Computed values

hexagonal AlGd<sub>3</sub>MgS<sub>7</sub> [P6<sub>3</sub>] was studied in HSE06 hybrid DFT, where its calculated widest gap near the Fermi level equals 3.354 eV, its calculated gap between filled and empty levels equals 3.354 eV and its largest spin moment on one atom equals 7.021 μB.

tetragonal zinc orthotitanate was studied in DD-r2SCANH, where its calculated widest gap near the Fermi level equals 4.579 eV and its calculated gap between filled and empty levels equals 4.579 eV. In the lab, Zn2TiO4 (cubic inverse spinel, Fd-3m) shows an optical gap of 3.44 eV (direct Tauc plot, phase assigned within multiphase powder, diffuse reflectance Tauc plot).

Within HSE06 hybrid DFT, orthorhombic indium monosulfide [Pnnm] (remark: doubtful: it relaxed to a cell whose proportions differ from the given one's by over 8%) is found to have a calculated widest gap near the Fermi level of 2.563 eV and a calculated gap between filled and empty levels of 2.563 eV. In experiments on it, the band gap is 1.9 eV (single crystal, 300 K, optical measurements).

Within r2SCAN meta-GGA, Ta substituting for V (site 2 of 2) in YInV2O8 [I-4m2] (1 in 6) is found to have a calculated widest gap near the Fermi level of 3.179 eV and a calculated gap between filled and empty levels of 3.179 eV.

Within PBEsol+D3(BJ), a neutral V<sub>Rb</sub> center in tetragonal Mg<sub>4</sub>RbSb<sub>3</sub> [P4/mmm] (periodic cell with 32 atoms) is found to have a calculated widest gap near the Fermi level of 0.852 eV and a calculated gap between filled and empty levels of 0.000 eV.

A Mn<sub>Ag</sub> center (next to 7 Ag and 3 Te) in triclinic Ag<sub>3</sub>RbTe<sub>2</sub> [P-1] (on 1 of 18 sublattice sites) was studied in HSE06 hybrid DFT (remark: doubtful: the moment doesn't fit the electron count, so bands are partly filled on this k-mesh), where its calculated widest gap near the Fermi level equals 0.493 eV, its calculated gap between filled and empty levels equals 0.000 eV, its net spin moment of the cell equals 4.25 μB and its largest spin moment on one atom equals 4.403 μB.

A P<sub>S</sub> center in zincblende zinc sulfide [F-43m] (on 1 of 16 sublattice sites) was studied in r2SCAN meta-GGA, where its calculated widest gap near the Fermi level equals 2.529 eV and its calculated gap between filled and empty levels equals 0.000 eV. Experiment gives undoped ZnS (zinc blende, F-43m) a band gap of 3.7 eV.

Within DD-RSH-CAM, a Sc<sub>Mo</sub> center (5-fold site) in triclinic Mo<sub>2</sub>TlO<sub>2</sub>Cl<sub>7</sub> [P-1] (on 1 of 8 sublattice sites) is found to have a calculated widest gap near the Fermi level of 1.514 eV, a calculated gap between filled and empty levels of 1.494 eV and a net spin moment of the cell of 5 μB.

A W<sub>Al</sub> center (4-fold site) in rhombohedral aluminum carbide [R-3m] (on 1 of 28 sublattice sites) was studied in HSE06 hybrid DFT, where its calculated widest gap near the Fermi level equals 1.143 eV, its calculated gap between filled and empty levels equals 0.000 eV, its net spin moment of the cell equals 1 μB and its largest spin moment on one atom equals 0.862 μB. As measured, undoped Al4C3 (R-3m) has a band gap of 2.0 eV (approximate value).

Within TASK, As substituting for P (site 5 of 8) in In7GaP8 [Cm] (1 in 16) is found to have a calculated widest gap near the Fermi level of 1.614 eV and a calculated gap between filled and empty levels of 1.614 eV.

Within HSE06 hybrid DFT, a neutral V<sub>Te</sub> center (site 2 of 3) in orthorhombic Hg<sub>2</sub>Cd<sub>2</sub>STe<sub>3</sub> [Pmm2] (periodic cell with 32 atoms) is found to have a calculated widest gap near the Fermi level of 1.401 eV and a calculated gap between filled and empty levels of 1.401 eV.

Within HISS, a neutral Pb vacancy in a sheet of CaPb2Br6 (27-atom cell) is found to have a calculated widest gap near the Fermi level of 2.891 eV and a calculated gap between filled and empty levels of 1.437 eV.